DFT results

HfO2 (P42/nmc), +2% uniaxial strain along [001] by PBEsol -> calculated E_g 4.7 eV; vs experimental value: HfO2 (phase not stated): band gap = 6.0 eV (gate oxide)
MnFe2 (C2/m) by PBEsol -> minimum distance from Mn to its nearest neighbors 2.454 angstrom, maximum first-shell Mn–neighbour separation r_max 2.467 angstrom
AlB7N8 (Imm2) by PBE+D3(BJ) -> volume 9 Å³ per atom
CuAlTi2O6 (R3), uniaxial [1-100] strain of -2% by r2SCAN -> volume 10 Å³ per atom
VNbN2 (P-6m2), (11-20) biaxial strain, ε = +2% by PBEsol (remark: doubtful: it includes the strain energy of another functional's geometry) -> E_strain 26.06 meV atom⁻¹
bixbyite In2O3, (001) biaxial strain, ε = -3% by mBJ -> calculated E_g 3.1 eV; vs experimental value: unstrained In2O3 (bixbyite, Ia-3): band gap = 2.7 eV (indirect, from optical absorption, approximate)
GaGe11 (Cm) by LDA (remark: doubtful) -> average DOS within approximately ±0.4 eV of the Fermi level 0.376 states/eV per atom
double perovskite Ba2CoMoO6 by r2SCAN -> ρ 6.673 g cm⁻³, ⟨d_NN⟩ 2.135 angstrom, lattice parameter a 8.057 angstrom, mean distance between the cobalt site and the 6 closest atoms 2.091 angstrom; vs experimental value: a = 8.086 Å (diffraction)
LiZnN (P4/nmm) by PBE -> volume 11 Å³ per atom; vs experimental value: LiZnN (F-43m): volume = 9.67 Å³/atom (diffraction)
Au4OS (P-43m) by PBE -> ΔE_f 0.0 eV per atom
AuBSe2 (P3m1), -4.5% biaxial strain in the (0001) plane by PBE+D3(BJ) -> lattice parameter a 2.923 angstrom, unit-cell edge length c 9.484 angstrom, ρ 8.652 g cm⁻³, ⟨d_NN⟩ 2.210 angstrom, minimum distance from B to its nearest neighbors 1.972 angstrom, maximum first-shell B–neighbour separation r_max 1.975 angstrom
CuAu-ordered Al0.5Ga0.5N, (001) biaxial strain, ε = +2% by PET-MAD-S 1.6+D3(BJ) (machine-learned potential) -> volume 11 Å³ per atom
ordered Hf0.75Zr0.25O2 (Cmmm), pressurized to 5 GPa by PBE0@PBE -> calculated E_g 6.2 eV
LiAuTe (Fddd) by PBE -> volume 27 Å³ per atom
WNb3 (Pmma), lattice fixed to that of WMo3 by PBEsol -> calculated E_g 0.0 eV
Y5N3P2 (R-3m) by PBE -> calculated E_g 0.0 eV